vdW-DF-cx gives Nb4Ir (space group I4/m) (remark: without LO-TO splitting) a top zone-centre optical mode of 268 1/cm.
PBEsol predicts that Hf2TiGeC4 (space group P3m1) has an electron effective mass m* of 0.49 mₑ.
r2SCAN gives Ca2AsF (space group Pmmn) a D_calc of 3.245 g/cm³, a mean nearest-neighbour (NN) spacing of 2.655 Å, a cell length a of 3.975 Å, a lattice constant b of 4.331 Å, a cell length c of 10.35 Å and an average As-site bond length (7 nearest neighbors) of 3.001 Å.
HISS predicts that KNaPH (space group P3m1) has an electron effective mass m* of 0.32 mₑ.
r2SCAN+D4 gives Cd2Mg2HgZnS6 (space group Cm) an electron effective mass m* of 0.21 mₑ.
SevenNet-0 (machine-learned potential) gives LuInTa2O8 (space group Cm) a wavenumber of the lowest-lying optical phonon at the Brillouin zone centre (negative if imaginary) of 53.26 1/cm.
SCAN+rVV10 gives Mg2GaSn (space group I4/mmm) a mean atomic volume of 21 Å3/atom.
HSE06 predicts that PTeSe (space group C2/m) (remark: doubtful: it includes the strain energy of another functional's geometry) has a formation energy of 0.1 eV/atom.
HSE06+BSE predicts that K2MgH3F (space group Immm) has an Eb^exc of the direct-exciton ground state of 0.847 eV, an E_opt (first bright exciton) of 4.169 eV and a refractive index at 589 nm including excitonic effects of 1.877.
SevenNet-l3i5 (machine-learned potential) predicts that LaCu2BiO2Te2 (space group P4mm) has a formation energy of -1.2 eV/atom.
LDA predicts that RuCuGa2 (space group P4/mmm) (in the unit cell of RuIrGa2) has a DOS within ~0.2 eV of EF of 0.494 states/eV per atom and an avg. Fermi velocity vF of 5.349 10⁵ m/s.
LDA gives RbCu2AgTeSe (space group Cm) an electron effective mass m* of 0.37 mₑ.
GAM predicts that LuAlBr4Cl2 (space group C2) has a ⟨ε∞⟩ of 3.287 and a static refractive index n(0) averaged over directions of 1.813.
r2SCAN gives Li2AlRhO4 (space group P2/m) a mean atomic volume of 9 Å3/atom.
r2SCAN+D3(BJ) predicts that InAl4P3As2 (space group R3m) (under 4.5 GPa pressure) has a ⟨ε∞⟩ of 7.954, a static refractive index n(0) averaged over directions of 2.820 and a birefringence (ne − no) of 0.024.
PET-OMat-S (machine-learned potential) gives Ta3Ni2 (space group I4/mmm) a mean atomic volume of 15 Å3/atom.
PBEsol gives Sr6Bi3IBr2 (space group C2/m) (under biaxial strain of +4.5% in the (001) plane, other dimensions fixed) (remark: without LO-TO splitting) a top zone-centre optical mode of 120 1/cm.
LDA gives AuAg4In (space group P3m1) (remark: doubtful) a DOS within ~0.2 eV of EF of 0.271 states/eV per atom.
HSE06 predicts that MgZrN2 (space group R-3m) has a computed min. direct gap of 3.143 eV.
r2SCAN+rVV10 predicts that HfZrZnIn (space group I4/mmm) has a DOS within ~0.4 eV of EF of 0.735 states/eV per atom and a mixing enthalpy with respect to P4/mmm Zr2ZnIn and P4/mmm Hf2ZnIn of -2.707 meV atom⁻¹.
SevenNet-l3i5 (machine-learned potential) predicts that NaCuSe (space group P-6m2) has a mean atomic volume of 21 Å3/atom. Experiment gives NaCuSe (P4/nmm) a volume of 19.11 Å³/atom (diffraction).
PBEsol predicts that ordered Hf0.5Zr0.5N (space group P6_3/mmc) has a cell length a of 3.172 Å, a cell length c of 10.67 Å, a D_calc of 10.63 g/cm³ and a mean nearest-neighbour (NN) spacing of 2.243 Å.
SCAN gives Sr2CaS3 (space group P-3m1) a mean atomic volume of 26 Å3/atom.
LDA gives AgAl3As2Se2 (space group P-4m2) a wavenumber of the lowest-lying optical phonon at the Brillouin zone centre (negative if imaginary) of 37.15 1/cm.